Simulation summary

- TiGeO4 [Cmmm]: r²SCAN+U volume 9.9 Å³/atom
- SrGePN3 [P212121]: DFT (r2SCAN) volume 13.5 Å³/atom
- MnNbGe [P-62m]: DFT (r2SCAN) volume 15.4 Å³/atom; vs lab value: volume 14.94 Å³/atom (diffraction)
- TaHfLaO6 [P21/m]: r²SCAN+rVV10 volume 14.1 Å³/atom
- Al2SiO5 [Cc]: DFT (r2SCAN) volume 8.4 Å³/atom; vs lab value: Al2SiO5 (P-1): volume 9.13 Å³/atom (diffraction)
- GaLaCa2S5 [Pnma]: DFT (r2SCAN) volume 23.4 Å³/atom
- VInO3 [P2/c]: r²SCAN+U volume 11.7 Å³/atom
- BiAl2Rh2 [C2/m]: r²SCAN+rVV10 volume 17.4 Å³/atom
- PbWO3 [P1]: r²SCAN+U volume 14.6 Å³/atom
- CuLa2SiN4 [P-1]: DFT (r2SCAN) volume 15.0 Å³/atom
- Ru2SrS5 [Pca21]: DFT (r2SCAN) volume 18.1 Å³/atom
- CuSbAs2 [I-42d]: r²SCAN+rVV10 volume 23.9 Å³/atom
- V13O16 [C2]: DFT (r2SCAN) volume 10.2 Å³/atom
- Al2V2O7 [P-1], no spin: DFT (r2SCAN) volume 9.2 Å³/atom
- W2N3 [P63/mcm], no spin: DFT (r2SCAN) volume 10.8 Å³/atom
- VO [Pmmn]: DFT (r2SCAN) volume 9.7 Å³/atom; vs lab value: VO (Fm-3m): volume 8.74 Å³/atom (diffraction)
- CsLiMgCl4 [P63]: DFT (r2SCAN) volume 32.5 Å³/atom
- Lu2NiO4 [P21/c]: r²SCAN+U volume 11.8 Å³/atom
- CoIr [I41/amd]: DFT (r2SCAN) volume 12.6 Å³/atom
- TiTe5 [Cmcm], no spin: r²SCAN+rVV10 volume 32.0 Å³/atom
- NdCaLiF6 [P3]: DFT (r2SCAN) volume 12.0 Å³/atom
- chalcopyrite ZnGeSb2: DFT (r2SCAN) volume 28.5 Å³/atom
- MnAlO4H [Pm]: r²SCAN+rVV10 volume 7.9 Å³/atom
- GaRhFeTi [F-43m]: revTPSS volume 12.9 Å³/atom